First-principles data

Compound; Space group; System; Functional; Remark; Volume [Å³/atom]; observed
scandium bismuth aluminum oxide Sc2BiAlO6; R3, rhombohedral; -; LAK; -; 12; -
hexagonal close-packed elemental magnesium; -; (10-10) plane strained biaxially by +3%; PET-OMAD-S (machine-learned potential); -; 23; unstrained Mg (P63/mmc): volume = 23.24 Å³/atom (diffraction)
fcc metallic rhodium; -; at a pressure of 10 GPa; GFN1-xTB (tight binding); -; 14; Rh (Fm-3m) at ambient pressure: volume = 13.75 Å³/atom (diffraction)
HfZrSi2O8; Pm; -; MACE-MPA-0 (machine-learned potential); -; 10; -
copper germanide CuGe2; I4/mmm, tetragonal; -; GGA-PBE; -; 17; -
Pb2ZrTiO6; R3m; -; GGA-PBEsol; -; 13; -
zinc-blende ZnS; -; -; PBEsol+U; -; 19; volume = 19.09 Å³/atom (diffraction)
AgCuAl3; Cm; +2.4% uniaxial strain along [100]; EAM (force field); doubtful: it relaxed to a cell whose proportions differ from the given one's by over 8%; 16; -
cubic trilithium bismuthide; -; -; PET-OMAD-S (machine-learned potential); -; 18; -
Mg3SSeTe; P3m1, trigonal; -; PET-OMat-S+D3(BJ) (machine-learned potential); -; 27; -
GeTiO3; I4/m, tetragonal; at a pressure of 0.5 GPa; PET-MAD-S 1.6 (machine-learned potential); -; 14; -
hafnium tungsten chromium carbide HfWCrC3; P3m1, trigonal; -; PET-OMat-S (machine-learned potential); -; 11; -